First-principles data

Formula; Space group; Case; observed; Theory; Remark; Result
Fe₃Ni₂N; C2/m, No. 12; double counting: fixed, bands: pbesol, kelvin: 600; -; PBEsol+DMFT at 600 K with a fixed double counting; -; "magnetic-ion character at the poorer band edge in DMFT, set to 0 if gapless or if a wide band determines the gap 0.00 %; DMFT lasting moment m averaged over the Fe sites 1.96 Bohr magnetons"
LaPd₅(202̄1); P6/mmm, No. 191; -; -; r2SCAN; -; E_vac − EF 4.07 eV
RhSiSb; P4/nmm, No. 129; -; -; r2SCAN+rVV10; -; net magnetization 0.00 Bohr magnetons per atom
FeBe₄Si; F4̄3m, No. 216; -; -; r2SCAN; -; net magnetization 0.00 Bohr magnetons per atom
SrMo₂O₄; P1, No. 1; -; -; r2SCAN; -; net magnetization 0.00 Bohr magnetons per atom
BaMn3FeF11; R3; -; -; r2SCAN; the magnetic order is undecided; net magnetization 0.62 Bohr magnetons per atom
Mo₂FeCoPt₄; P4/mmm, No. 123; -; -; r2SCAN; -; bulk elastic modulus 252 GPa
TiRh₄Al₃(112); P4/mmm, No. 123; -; -; r2SCAN; -; surface energy 1.91 J m-2
ScTi₂Mn; Cmcm, No. 63; -; -; r2SCAN; -; calculated bandgap energy 0.00 eV
Al₂V₃SiO₈; Amm2, No. 38; -; -; r2SCAN+U; -; calculated bandgap energy 1.92 eV
SrPb₃YbSnTe₆; P3m1, No. 156; -; -; r2SCAN+rVV10; -; formation energy -0.91 eV atom⁻¹
CrTaO4; I41md; -; CrTaO4 (alloy, P42/mnm): shear modulus = 107 GPa, Young's modulus = 268 GPa; r2SCAN+U; -; "modulus of rigidity 115 GPa; Young's modulus E 296 GPa"
Cs₃AgO; P6₃/mmc, No. 194; -; -; r2SCAN; -; "modulus of rigidity 4 GPa; Young's modulus E 10 GPa"
ordered Mg₀.₂₅Cd₀.₅Zn₀.₂₅Te; I4̄, No. 82; light: lamp, lifetime: 1, gap: HSE06, bands: semilocal; -; HSE06, with r2SCAN's spin-orbit correction; -; calculated cell absorber Eg 1.82 eV
Ni₂Fe₂O₃(TeO₃)₂; P321, No. 150; -; -; derived from the RPA on the spins' coupling (on r2SCAN+U's orbitals); -; RPA stabilisation of the most favourable antiparallel state with respect to the ferromagnet 123 meV per magnetic atom
CuMoS2; P-1; -; -; r2SCAN+rVV10; -; calculated bandgap energy 0.49 eV